Crystal; Symmetry; Case; Functional; Remark; Result; experiment
Al3 Cu1 Nd1; I4mm; -; r²SCAN; -; "electron-phonon interaction constant λel-ph 0.21; share of the total EPC constant due to the three lowest-frequency phonon branches 34 %; superconducting critical temperature Tc in the absence of 4f moments 0.00 K; anisotropic-gap critical temperature with the 4f electrons treated as non-magnetic 0.00 K; electronic heat capacity coefficient renormalised by electron-phonon coupling 3.4 mJ/(K² mol of formula units); density of states at the Fermi level for both spins 0.24 per eV per atom"; -
Al2 As2 Ca1 O7; R32; -; r²SCAN; -; "refractive index n⊥ for polarisation normal to c 1.776; refractive index for polarisation parallel to the c-axis 1.671"; -
Fe1 O6 Sb1 Zn2; R3; -; r²SCAN+U and HSE06; -; "second-order elastic constant C11 342 GPa; second-order elastic constant C12 163 GPa; second-order elastic constant C13 129 GPa; second-order elastic constant C33 281 GPa; second-order elastic constant C44 74.9 GPa; second-order elastic constant C14 3.4 GPa"; -
RuB; P-6m2; -; r²SCAN; -; "zero-point volume expansion 0.62 % of volume; equilibrium volume at 300 K 10.14 A^3/atom; theoretical density at a temperature of 300 K 9.16 g/cm^3; bulk modulus K0 in the static approximation 321 GPa; bulk modulus at 0 K 314 GPa; bulk modulus at 300 K 311 GPa"; bulk modulus 261 GPa (powder)
Ba3 Cr1 Nb2 O9; P-3m1; -; r²SCAN+U; -; "root-mean-square displacement of oxygen along the c axis at 298 K 0.075 angstrom; r.m.s. amplitude of thermal vibration of O transverse to the c-axis at T = 298 K 0.075 angstrom"; -
Nb2C; P-3m1; electrons; r²SCAN + SOC; The undoped crystal's own electrons and holes change the coefficient by 10 μV/K or more up to 10²¹ per cm³ at 300 K, up to 10²¹ at 600 K and up to 10²¹ at 900 K, and the second set's often at heavier doping and lower temperature too. Those values hang on the overlap, and on giving electrons and holes the same relaxation time. r2SCAN can close a real gap. HSE06 gives these bands no gap; "thermopower S with 1e+18 carriers/cm³ at 600 K -38 uV/K; thermopower S with 1e+19 carriers/cm³ at 600 K -38 uV/K; thermopower S with 1e+20 carriers/cm³ at 600 K -38 uV/K; thermopower S with 1e+21 carriers/cm³ at 600 K -41 uV/K"; -
Cu1 Ga1 Mg2 Se4; I-42m; -; r²SCAN + SOC; -; ni at 900 K 1.3e+16 cm⁻³; -
As1 Li2 Ni3 O8; R-3; calculated at 600 K; r²SCAN+U; -; "cubic anharmonic force as a percentage of the harmonic force at classical thermal displacements 19; percent of heat-carrying phonon scattering due to four-phonon processes 5; percentage contribution of tunneling to thermal conductivity 6"; -
Cd1 Li2 S4 Si1; Pmn2_1; -; r²SCAN; -; "root-mean-square displacement of silicon atoms along a at 298 K 0.094 angstrom; rms displacement of Si along the b axis at 298 K 0.098 angstrom; root-mean-square displacement of silicon along the c axis at 298 K 0.099 angstrom; root-mean-square displacement of sulfur atoms along a at 298 K 0.112 angstrom; rms displacement of S along the b axis at 298 K 0.113 angstrom; root-mean-square displacement of sulfur along the c axis at 298 K 0.113 angstrom"; -
B2 Fe5 Si1; I4/mcm; -; r²SCAN; -; "mean on-site force constant Φii of Fe 194 N/m; mean on-site force constant Φii of Si 229 N/m; mean on-site force constant Φii of B 180 N/m"; -
Ca3 N6 W2; I4/mmm; free holes; HSE06 + SOC; -; "thermopower S with 1e+18 carriers/cm³ at 900 K -3 uV/K; thermopower S with 1e+19 carriers/cm³ at 900 K -3 uV/K; thermopower S with 1e+20 carriers/cm³ at 900 K -2 uV/K; thermopower S with 1e+21 carriers/cm³ at 900 K 7 uV/K"; -
Ir2Se3; R-3c; electrons; r²SCAN + SOC; The undoped crystal's own electrons and holes change the coefficient by 10 μV/K or more up to 10¹⁸ per cm³ at 600 K and up to 10²⁰ at 900 K, and the second set's often at heavier doping and lower temperature too. Those values, of which some even have their sign reversed, hang on the gap, and on giving electrons and holes the same relaxation time. r2SCAN usually makes a gap too narrow. HSE06 gives these bands a gap of 1.07 eV; "thermopower S with 1e+18 carriers/cm³ at 600 K -317 uV/K; thermopower S with 1e+19 carriers/cm³ at 600 K -514 uV/K; thermopower S with 1e+20 carriers/cm³ at 600 K -328 uV/K; thermopower S with 1e+21 carriers/cm³ at 600 K -160 uV/K"; -
beta-CeS2; -; calculated at 600 K; r²SCAN; -; "phonon thermal conductivity (κph) 1.4 W/(m·K); lattice thermal conductivity κ_pure of isotopically pure material 1.4 W/(m·K); κph with boundary scattering for 100 nm grains 1.2 W/(m·K); lattice heat diffusivity 0.80 mm²/s; volumetric heat capacity at constant volume 1.80 MJ/(m³ K); heat-capacity-weighted relative anharmonic linewidth (% of phonon frequency) 4.2"; -
SrRh2Ge2; I4/mmm; -; r²SCAN; -; resistivity ρ at 300 K 15.0 μΩ cm; -
S1 Zn1; P3m1; calculated at 300 K; r²SCAN; -; "50% thermal conductivity accumulation frequency at 100 nm grain size 74 cm⁻¹; 90% thermal conductivity accumulation frequency at 100 nm grain size 141 cm⁻¹"; -
Cs1 S4 Si1 Sm1; P2_12_12_1; calculated at 300 K; r²SCAN+rVV10; -; "50% thermal conductivity accumulation frequency at 100 nm grain size 42 cm⁻¹; 90% thermal conductivity accumulation frequency at 100 nm grain size 155 cm⁻¹"; -
Gd2 O5 Ti1; P2_1/c; -; r²SCAN; -; "mean on-site force constant Φii of Gd 219 N/m; mean on-site force constant Φii of Ti 556 N/m; mean on-site force constant Φii of O 192 N/m"; -
Cr1 Mo1 O7 V1; P-1; -; r²SCAN+U and HSE06; -; highest LO frequency of the IR-active modes 1041 cm⁻¹; -
Be1 O2 Zn1; I-42d; calculated at 600 K; r²SCAN; -; "50% thermal conductivity accumulation frequency 78 cm⁻¹; 90% thermal conductivity accumulation frequency 378 cm⁻¹"; -
Cs1 I1 O3; R3m; -; r²SCAN; without LO-TO splitting; highest-frequency Γ mode without LO–TO splitting 767 cm⁻¹; -
Al1 P1 S4; I222; -; r²SCAN; signs depend on the cell's orientation; SHG tensor component d14 4.69 pm/V; -
C4H12AgNS5; Cc; -; r²SCAN and r²SCAN+rVV10; signs depend on the cell's orientation; "lattice contribution to the linear electro-optic coefficient r33 -1.39 pm/V; lattice contribution to the linear electro-optic coefficient r31 0.77 pm/V; lattice contribution to the linear electro-optic coefficient r53 0.07 pm/V; lattice contribution to the linear electro-optic coefficient r11 0.72 pm/V; lattice contribution to the linear electro-optic coefficient r23 -1.82 pm/V; lattice contribution to the linear electro-optic coefficient r21 -0.13 pm/V"; -
Bi2 Ni1 O6 Pt1; R3; -; r²SCAN+U and HSE06; signs depend on the cell's orientation; "e11 coefficient -0.19 C/m²; e14 coefficient 0.21 C/m²; e15 coefficient 1.09 C/m²; e22 coefficient 1.25 C/m²; e31 coefficient 1.46 C/m²; e33 coefficient 2.53 C/m²"; -
Fe2 Si1 Ti1; Fm-3m; calculated at 600 K; r²SCAN; -; "cubic anharmonic force as a percentage of the harmonic force at classical thermal displacements 13; percent of heat-carrying phonon scattering due to four-phonon processes 16; percentage contribution of tunneling to thermal conductivity 1"; -